crystal, symmetry, case, functional, remark, result, measured
PtZnSeTe, "P4/mmm, tetragonal", uniaxial strain ε = -1.2% along [110], PET-MAD-S 1.6 (machine-learned potential), -, "energy relative to the unstrained cell 1.637 meV/atom; uniaxial stress, positive in tension -2.161 GPa", -
willemite-II Si3N4, -, -, PW91, -, calculated smallest direct gap 4.285 eV, "Si3N4 (γ, spinel, Fd-3m): band gap 5.05 eV"
TiPdGe, "P-62m, hexagonal", uniaxial strain ε = -2% along [11-20], CHGNet 0.3.0 (machine-learned potential), -, volume 15.8 Å³ per atom, "unstrained TiPdGe (P-62m): volume 15.52 Å³/atom (293 K, diffraction)"
Pb4ZnS4Se, Cm, -, PBEsol, -, formation energy -0.52 eV per atom, -
BaAg2Se2, "I4/mmm, tetragonal", "+2% biaxial strain in (001), no Poisson relaxation", SevenNet-0 (machine-learned potential), -, lowest optical phonon at the zone centre (negative if imaginary) 34.78 cm⁻¹, -
Ta2O5, "Pmmn, orthorhombic", (100) in-plane biaxial strain of -1%, PBEsol, -, lattice constant a 3.872 Å; lattice constant b 12.88 Å; lattice constant c 3.828 Å; density 7.684 g/cm³; mean distance to the nearest neighbour 1.929 Å; shortest distance from Ta to its first shell of neighbours 1.896 Å, "unstrained Ta2O5 (α, orthorhombic (low)): density 8.3 g/cm³"
CuZnSSe, "P3m1, trigonal", (10-10) in-plane biaxial strain of +1%, PBEsol, -, density of states within about 0.2 eV of the Fermi level 0.486 states/eV per atom; mean Fermi velocity 3.846 10⁵ m/s, -
Mo2Nb3C2N3, "Amm2, orthorhombic", -, SevenNet-0 (machine-learned potential), -, bulk modulus 281 GPa, -
BiTiO3, "Pm-3m, cubic", -, PW91, -, density of states within about 0.2 eV of the Fermi level 0.463 states/eV per atom, -
InGaAlP3, "P3m1, trigonal", -, PBE, -, mean electron effective mass 0.13 electron masses, -
ordered Ga0.5In0.5As0.5Sb0.5, "R3m, rhombohedral", -, PBE, -, density 5.305 g/cm³; mean distance to the nearest neighbour 2.590 Å; lattice constant a 4.387 Å; lattice constant c 21.48 Å; mean distance from the In site to its 4 nearest neighbours 2.733 Å, -
ordered Hf0.5Zr0.5GeO4, "I-4, tetragonal", (001) in-plane biaxial strain of -3%, MACE-MPA-0+D3(BJ) (machine-learned potential), -, volume 10.2 Å³ per atom, -
La2ScGaO6, "Fm-3m, cubic", -, SevenNet-l3i5 (machine-learned potential), -, shear modulus (Hill average) 61.73 GPa; Young's modulus (Hill average) 164.6 GPa; elastic constant C11 282.4 GPa; elastic constant C12 105.2 GPa; elastic constant C44 48.29 GPa, -
Re3Co3Pt2, "Amm2, orthorhombic", -, WC, -, net magnetic moment 0.55 μB per atom, -
YNbCoAu, "Amm2, orthorhombic", -, SevenNet-l3i5 (machine-learned potential), -, formation energy -0.17 eV per atom, -
TiSi, "Cmmm, orthorhombic", "+2.25% biaxial strain in (001), no Poisson relaxation", PBE, without LO-TO splitting, highest zone-center phonon frequency 329 cm⁻¹, -
Li2PbNAs, "P4/mmm, tetragonal", (001) in-plane biaxial strain of +0.5%, LDA, -, volume 15.4 Å³ per atom, -
CdCuO2, "R3m, rhombohedral", -, WC, -, density of states within about 0.2 eV of the Fermi level 0.759 states/eV per atom; mean Fermi velocity 2.052 10⁵ m/s; largest spin moment on one atom 0.001 μB, -
Na2LiNbO4, "P-6m2, hexagonal", -, r2SCAN, doubtful: it includes the strain energy of another functional's geometry, formation energy -2.05 eV per atom, -
Hg6SSe2Te3, "P3m1, trigonal", -, Stillinger-Weber (force field), -, bulk modulus 48 GPa, -
ZrHfCN, R3m, -, PBEsol, -, density 10.19 g/cm³; mean distance to the nearest neighbour 2.281 Å; lattice constant a 3.240 Å; lattice constant c 15.89 Å; mean distance from the C site to its 6 nearest neighbours 2.285 Å, -
HfZr2GeO8, P-4m2, -, HSE06@PBE, -, calculated band gap 2.44 eV, -
ordered Sn0.25Si0.75C, "P-43m, cubic", uniaxial strain ε = +0.5% along [111], GFN1-xTB (tight binding), -, volume 11.7 Å³ per atom, -
diaspore (HAlO2), Pnma, -, r2SCAN, -, volume 7.4 Å³ per atom, volume 7.37 Å³/atom (diffraction)